{"compound": "AgZn", "space_group": "P4/mmm, no. 123", "method": "PBEsol", "a [Å]": 3.073, "cell length c [Å]": 3.201, "density ρ [g/cm^3]": 9.516, "average distance from each atom to its closest neighbor [Å]": 2.699, "minimum first-shell distance around Ag [Å]": 2.699, "longest Ag–neighbour distance in the first coordination sphere [Å]": 2.699}
{"compound": "manganese nickel nitride", "space_group": "P-4m2, no. 115", "system": "+1.2% biaxial strain parallel to (001)", "method": "SevenNet-l3i5 (machine-learned potential)", "remark": "doubtful", "E_strain [meV per atom]": 1.717, "direction-averaged in-plane stress σip (positive for tension) [GPa]": 2.113}
{"compound": "TiSi3O8", "space_group": "Cmmm, no. 65", "method": "r²SCAN+D3(BJ)-ATM", "V/N [Å^3/atom]": 8.4}
{"compound": "purple plague (AuAl2)", "space_group": "Fm-3m, no. 225", "system": "uniaxially strained by -0.5% along [111]", "method": "PBEsol", "theoretical band-gap energy [eV]": 0.00, "experiment": "unstrained AuAl2 (Fm-3m): band gap = 0 eV (a metal, no gap)"}
{"compound": "ordered Sn1.5Ge1.5N4", "space_group": "Pm, no. 6", "system": "-1.5% biaxial strain parallel to (001)", "method": "PBEsol", "longest Sn–neighbour distance in the first coordination sphere [Å]": 2.110, "out-of-plane strain ε⊥ for the (001) orientation [%]": 1.110}
{"compound": "ordered PbS0.375Se0.625", "space_group": "Pm, no. 6", "system": "+1.6% biaxial strain parallel to (001)", "method": "LDA", "theoretical band-gap energy [eV]": 0.34}
{"compound": "ordered Mg0.75Zn0.25O", "space_group": "Cmmm, no. 65", "system": "uniaxially strained by -1.6% along [010]", "method": "LAK", "average electron effective mass [m0]": 0.33}
{"compound": "face-centered cubic copper", "method": "RPBE", "V/N [Å^3/atom]": 12.4, "experiment": "volume = 11.81 Å³/atom (diffraction)"}
{"compound": "Hf3N2O3", "space_group": "Cmcm", "system": "+0.75% uniaxial strain along [001]", "method": "r2SCAN", "theoretical smallest valence-to-conduction band gap at the same k-point [eV]": 3.912}
{"compound": "Ba3Ti2SnO9", "space_group": "Cmmm", "system": "-1% biaxial strain in the (001) plane", "method": "PBE", "remark": "doubtful", "average electron effective mass [m0]": 1.53}
{"compound": "Eu2PdSi3", "space_group": "P6/mmm, no. 191", "method": "PBE+U", "highest spin moment of any atom [μB]": 6.710}
{"compound": "GaAlAsSb", "space_group": "R3m, no. 160", "system": "uniaxially strained by +1% along [0001]", "method": "PET-OMAD-S (machine-learned potential)", "V/N [Å^3/atom]": 25.8}
{"compound": "Zr3Al3C5", "space_group": "P63/mmc, no. 194", "system": "-3% biaxial strain parallel to (10-10)", "method": "PET-OMat-S (machine-learned potential)", "E_strain [meV per atom]": 30.07, "direction-averaged in-plane stress σip (positive for tension) [GPa]": -13.70}
{"compound": "Mg2Cu3Ag", "space_group": "R-3m, no. 166", "method": "r²SCAN+D4", "DOS near EF (about ±0.2 eV) [states/eV per atom]": 0.387}
{"compound": "Ba3SrO2Cl4", "space_group": "Cm, no. 8", "method": "HSE06@PBE", "theoretical smallest valence-to-conduction band gap at the same k-point [eV]": 5.088}
{"compound": "diiron carbide", "space_group": "Pnnm, no. 58", "method": "WC", "DOS near EF (about ±0.2 eV) [states/eV per atom]": 0.816, "spin polarization P close to the Fermi level [%]": -51.43, "highest spin moment of any atom [μB]": 1.561}